First-principles data

## LaIrPd (space group Imma), +4.5% biaxial strain in the (001) plane, other dimensions held
r2SCAN meta-GGA results
near-Fermi-level density of states (DOS, window half-width ≈ 0.2 eV): 0.658 states/eV per atom
strain-induced change in total energy: 67.94 meV/atom
half-trace of the in-plane stress tensor (compression negative): 11.10 GPa

## C7H3IN4 (space group P2_1), under an applied pressure of 1.5 GPa
rVV10 results
electron band mass: 4.01 mₑ

## lead germanide Pb3Ge5 (space group R3m), with the lattice vectors of Sn3Ge5
WC results
near-Fermi-level density of states (DOS, window half-width ≈ 0.2 eV): 0.209 states/eV per atom

## hafnium tantalum nitride HfTa2N (space group P4/nmm)
r2SCAN meta-GGA results
near-Fermi-level density of states (DOS, window half-width ≈ 0.2 eV): 0.613 states/eV per atom
polycrystalline shear modulus in the Voigt-Reuss-Hill approximation: 86.93 GPa
Young's modulus E in the Hill approximation: 231.0 GPa
C11: 294.9 GPa
C12: 181.7 GPa
C13: 177.6 GPa

## Al4BaPbSe4Te4 (space group C222)
DFT (PBEsol) results
formation energy from the elements: -0.8 eV/atom

## FePd6Pt intermetallic (space group P4/mmm)
DFT (PBEsol) results
near-Fermi-level density of states (DOS, window half-width ≈ 0.2 eV): 1.227 states/eV per atom
spin polarisation near the Fermi level: -18.28 %
highest spin magnetic moment among all atomic sites: 3.255 Bohr magnetons
E_MAE (easy axis > 0): 0.059 meV/atom
magnetocrystalline anisotropy energy per unit volume (positive values favor an easy axis): 0.663 MJ/m³
element-resolved orbital moment for the most magnetic element: 0.040 Bohr magnetons

## CoFe6Ni6Pt2V (space group Cm)
r2SCAN meta-GGA results
remark: doubtful
near-Fermi-level density of states (DOS, window half-width ≈ 0.4 eV): 0.808 states/eV per atom
spin polarisation near the Fermi level: -58.75 %
highest spin magnetic moment among all atomic sites: 3.042 Bohr magnetons

## scandium chromium germanide ScCr2Ge2 (space group I4/mmm), (001) in-plane biaxial strain of -0.5%
DFT (PBEsol) results
magnetic moment per atom: 0.0 Bohr magnetons per atom

## calcium iridium oxide CaIrO3 (space group P6_322), under an applied pressure of 6 GPa
HSE06 hybrid DFT results
volume per atom: 13 A^3/atom
measured: CaIrO3 (Cmcm) at ambient pressure: volume 11.34 Å³/atom (diffraction)

## C2H4O2SSe (space group Pc), -3% axial strain along [010] at fixed cross-section
DD-PBE0 results
calculated band gap: 5.9 eV

## TaRu2 intermetallic (space group P6_422), under an applied pressure of 2 GPa
DFT (PBEsol) results
volume per atom: 15 A^3/atom

## Nb2CoAl3 intermetallic (space group Cmmm)
DFT-LDA results
near-Fermi-level density of states (DOS, window half-width ≈ 0.2 eV): 0.726 states/eV per atom
highest spin magnetic moment among all atomic sites: 0.000 Bohr magnetons
spin polarisation near the Fermi level: -9.33 %

## Ca2Fe2Sn2C (space group C2/m)
PET-OMat-S (machine-learned potential) results
lowest q = 0 optical phonon frequency ν_opt (minus sign if imaginary): 90.07 1/cm

## Y2AsBi (space group P4/mmm)
MACE-MPA-0 (machine-learned potential) results
formation energy from the elements: -1.1 eV/atom

## Ge2SeSnTe2 (space group Cm), uniaxial strain ∥ [010]: -1.5%
r2SCAN meta-GGA results
volume per atom: 28 A^3/atom

## LaNbS4 (space group I41/a), on the lattice of LaVS4
DFT (PBEsol) results
C11: 104.2 GPa
C12: 69.96 GPa
C13: 58.33 GPa
C33: 84.95 GPa
C44: 4.21 GPa

## In3Se2 (space group R-3m)
RPA@r2SCAN results
formation energy from the elements: -0.5 eV/atom

## CF3I (space group Cmce), under an applied pressure of 0.5 GPa
HSE06+D3(BJ) results
calculated band gap: 4.6 eV

## ordered TlAgSe0.5S0.5 (space group I-4m2)
DFT (PBEsol) results
remark: doubtful: the gap is so narrow that the bands may be inverted
hole effective mass (harmonic mean over directions): 0.597 mₑ

## Mg4PdAu2 (space group R-3m)
r2SCAN meta-GGA results
formation energy from the elements: -0.6 eV/atom

## cadmium tin sulfide Cd5Sn2S7 (space group C2/m), under an applied pressure of 2 GPa
r2SCAN meta-GGA results
a: 12.25 Å
b-axis length: 5.595 Å
cell parameter along the c axis: 8.668 Å
density ρ: 5.781 g/cc
mean nearest-neighbour (NN) spacing: 2.680 Å
average distance from the Cd site to its 6 nearest neighbors: 2.736 Å

## Hg2Pb3Se2Te3 (space group R3m)
r2SCAN meta-GGA results
a: 4.436 Å
cell parameter along the c axis: 53.53 Å
density ρ: 8.540 g/cc
mean nearest-neighbour (NN) spacing: 3.018 Å

## Cu4Zr2Te5S (space group Cm)
r2SCAN meta-GGA results
a: 20.10 Å
b-axis length: 4.052 Å
cell parameter along the c axis: 7.310 Å
density ρ: 6.248 g/cc
mean nearest-neighbour (NN) spacing: 2.540 Å
lattice parameter β (conventional cell): 98.74 deg

## NbTa5Mo6 intermetallic (space group Immm), [001]–[010] shear strain: +3.6%
r2SCAN meta-GGA results
near-Fermi-level density of states (DOS, window half-width ≈ 0.4 eV): 0.716 states/eV per atom
strain-induced change in total energy: 3.939 meV/atom
stress in shear: 2.150 GPa

## Y4Pt3Ga intermetallic (space group Pmm2), (001) in-plane biaxial strain of +1%
r2SCAN meta-GGA results
volume per atom: 23 A^3/atom

## tetragonal SrHfO3 (space group I4/mcm), +1.5% uniaxial strain along [110], other dimensions held
GLLB-SC results
electron band mass: 0.68 mₑ

## Rb3KZn2Pb2 (space group Pm)
DFT (PBEsol) results
remark: doubtful: the gap is so narrow that the bands may be inverted
hole effective mass (harmonic mean over directions): 0.924 mₑ

## YPd2Al3 intermetallic (space group P6/mmm), with the lattice vectors of UPd2Al3
optB88-vdW+SOC results
near-Fermi-level density of states (DOS, window half-width ≈ 0.2 eV): 0.420 states/eV per atom

## C14H16N2O6 (space group P-1)
DD-r2SCANH results
calculated E_g^dir: 3.450 eV

## BaSrHf2O6 (space group P4/mmm)
HSE06@PBE results
calculated band gap: 5.4 eV

## WTa2Al8 intermetallic (space group C2/m), uniaxial strain ∥ [001]: -3%
AM05 results
calculated band gap: 0.0 eV

## ordered Cd0.5Hg0.25Zn0.25S (space group Pm), under biaxial strain of +3% in the (001) plane, other dimensions fixed
r2SCAN meta-GGA results
hole effective mass (harmonic mean over directions): 0.366 mₑ
strain-induced change in total energy: 17.11 meV/atom
half-trace of the in-plane stress tensor (compression negative): 3.750 GPa